Simulation summary

When a two-dimensional crystal of ordered WS₁.₅Te₀.₅ (space group #12) (thickness 1 layer) is calculated with GW (G₀W₀@r2SCAN), the theoretical band gap is 2.52 eV.

When Ag₂AuGaLa₄ (space group #166) is calculated with sX-LDA, the theoretical band gap is 0.00 eV.

We ran HSE03 on OS₂Y₂ (space group #14) and found that its theoretical band gap is 3.36 eV.

When CaPdAuAl2 (space group Fmm2) is calculated with PBEsol, the theoretical band gap is 0.00 eV.

We ran mBEEF on a (110) thin film of AuLa₃Zn₂ (roughly 8 Å in thickness, outermost Au sites occupied by Hg) and found that its theoretical band gap is 0.00 eV.

Measurements on bulk Hf2SSe3 (alloy, P-3m1) find a band gap of 1.35 eV (300 K, optical absorption edge). When a sheet of Hf2SSe3 (space group P2/m) (1 layer) is calculated with r2SCAN+D3(BJ), the theoretical band gap is 1.01 eV.

We ran PBEsol+U on the (112̄0) surface of NO₂Ti₆ (space group #162) (d_slab = 5.1 Å) and found that its theoretical band gap is 0.00 eV.

When the (110) surface of CoNbTa (space group #69) (d_slab = 8.5 Å) is calculated with HSE12, the theoretical band gap is 0.00 eV.